crystal & space group & system & functional & remark & result & measured \\
\hline
cubic KBaSnBiO$_6$ & No. 216 & at 12 gigapascals & PET-OMAD-S+D3(BJ) (machine-learned potential) & - & volume per atom 13 Å^3/atom & - \\
As4S4TeSe & Imm2 & +1.5% uniaxial strain along [100] & HSE06@PBE & - & calculated band gap 2.1 eV & - \\
MnGa4 & Im-3m & +2.4% biaxial strain in the (001) plane & PBE & doubtful & electronic density of states near the Fermi level (within about 0.4 eV) 0.354 states/eV per atom & - \\
orthorhombic CoB & No. 62 & (001) in-plane biaxial strain of -2.25% & CHGNet 0.3.0 (machine-learned potential) & - & volume per atom 8 Å^3/atom & unstrained CoB (Pnma): volume = 7.86 Å³/atom (diffraction) \\
Cd5S2SeTe2 & I-4m2 & - & LDA & - & volume per atom 28 Å^3/atom & - \\
monoclinic TiTa$_2$W$_3$ & No. 10 & (100) in-plane biaxial strain of +1.2% & r2SCAN & - & volume per atom 17 Å^3/atom & - \\
tetragonal Ba$_2$PbHfO$_6$ & No. 123 & - & MACE-MPA-0 (machine-learned potential) & - & volume per atom 16 Å^3/atom & - \\
CsCl-type MgPd & - & - & PBEsol & without LO-TO splitting & top zone-centre optical mode 250 cm⁻¹ & - \\
rhombohedral Y$_2$Sc$_5$N$_7$ & No. 166 & +3% equibiaxial strain in (0001), other strain components zero & LDA & - & electronic density of states near the Fermi level (within about 0.4 eV) 0.045 states/eV per atom; strain energy 31.56 meV atom⁻¹; mean biaxial stress (tension positive) 13.72 GPa & - \\
Co4GeSi3 & Pm & - & LAK & doubtful: it includes the strain energy of another functional's geometry & ΔE$_f$ -0.1 eV per atom & - \\
rhombohedral HfTaCSi & No. 160 & - & PBEsol & - & volume per atom 14 Å^3/atom & - \\
orthorhombic GaY$_2$BN$_4$ & No. 25 & - & LDA & doubtful: it includes the strain energy of another functional's geometry & ΔE$_f$ -0.9 eV per atom & - \\
MoSeTe & - & 2D sheet & revPBE & - & ionization potential 4.9 eV & - \\
tetragonal W$_2$MoO$_9$ & No. 123 & - & LDA & - & volume per atom 14 Å^3/atom & - \\
La$_2$Zr$_2$O$_7$ pyrochlore & - & - & SCAN & - & calculated band gap 4.4 eV & - \\
W3FeB8 & P3m1 & - & SevenNet-l3i5 (machine-learned potential) & - & softest optical mode frequency at q = 0 (negative if unstable) 55.04 cm⁻¹ & - \\
FeGaO$_2$Br$_2$ & - & 2D sheet & PBE+U & doubtful & ionization potential 6.8 eV & - \\
orthorhombic Pb$_2$BiNbO$_6$ & No. 25 & at 4 gigapascals & PBEsol & - & electron effective mass 0.47 m_0 & - \\
W2SeTe3 & P3m1 & -0.8% biaxial strain in the (0001) plane & PBE+D3(BJ) & doubtful & static relative permittivity 17 & - \\
monoclinic ordered Sc$_{0.25}$Al$_{0.75}$N & No. 8 & - & PET-OMat-S (machine-learned potential) & - & volume per atom 12 Å^3/atom & - \\
rhombohedral Bi$_3$SbTe$_6$ & No. 160 & (0001) in-plane biaxial strain of -0.5% & HSE03 & - & calculated band gap 0.6 eV & - \\
CdZnO2 & P3m1 & -1.5% biaxial strain in the (0001) plane, other dimensions held & PBEsol & - & average distance from each atom to its closest neighbor 2.000 Å; shortest Zn–X distance (X in the first shell) 1.922 Å; longest Zn bond length in the first coordination shell 2.008 Å & - \\
orthorhombic Co$_3$PdB$_2$ & No. 42 & +1.5% [001] uniaxial strain & PBEsol & - & net magnetic moment μ 0.5 Bohr magnetons per atom & - \\
KNa3Mn4F12 & Pm & - & PBE+U & - & calculated E$_g$ sampled on the k-grid (possibly larger than the full-zone gap, set to 0 when less than 0.1 eV) 3.81 eV & - \\
face-centered cubic Au & - & - & LDA (VWN) & - & electronic density of states near the Fermi level (within about 0.2 eV) 0.286 states/eV per atom; average v$_F$ 13.31 10⁵ m/s & - \\
orthorhombic Cd$_2$GaTaP$_4$ & No. 25 & lattice fixed to that of Cd$_2$GaTaAs$_4$ & PBEsol & - & softest optical mode frequency at q = 0 (negative if unstable) 54.39 cm⁻¹ & - \\
trigonal LiScS$_2$ & No. 156 & +1.5% equibiaxial strain in (0001), other strain components zero & PBE+D3(BJ) & - & average distance from each atom to its closest neighbor 2.405 Å; shortest S–X distance (X in the first shell) 2.311 Å; longest S bond length in the first coordination shell 2.807 Å & - \\
I2O5 & P21/c & +1.5% biaxial strain in the (010) plane & PBEsol & - & volume per atom 15 Å^3/atom & - \\
cubic BaSrTi$_2$O$_6$ & No. 225 & - & mBJ & - & calculated min. direct gap 2.781 eV & BaSrTi2O6 (alloy, Pm-3m): smallest direct gap = 3.96 eV (film, optical transmittance) \\
tetragonal Ba$_2$ZrSnO$_6$ & No. 123 & -1.5% [001] uniaxial strain & PBEsol & - & cell length a 4.180 Å; unit-cell edge length c 8.136 Å; mass density 6.782 g/cc; average distance from each atom to its closest neighbor 2.226 Å; shortest Zr–X distance (X in the first shell) 2.053 Å; longest Zr bond length in the first coordination shell 2.090 Å & - \\
rhombohedral Ti$_2$NP & No. 166 & - & PET-OMat-S (machine-learned potential) & - & stiffness matrix element C44 132.7 GPa; ν$_{VRH}$ 0.271; polycrystalline longitudinal sound velocity 8.373 km/s; aggregate shear-wave velocity V$_S$ 4.693 km/s; elastic Debye temperature θ$_D$ 670.9 K & - \\
cubic SrTiO$_3$ & - & +1.5% equibiaxial strain in (001), other strain components zero & PBEsol & - & softest optical mode frequency at q = 0 (negative if unstable) -162.8 cm⁻¹; average ε$_∞$ 6.415; polarization-averaged long-wavelength refractive index 2.533; Δn (n$_e$ − n$_o$) 0.017 & unstrained SrTiO3 (cubic, Pm-3m): refractive index = 2.41 (298 K); unstrained SrTiO3 (perovskite, Pm-3m): electronic permittivity = 5.2; unstrained SrTiO3 (phase not stated): size of the birefringence = 0.001 (single crystal, 99% 18O-substituted, ferroelectric, approximate low-temperature maximum, zero field, rotating analyzer) \\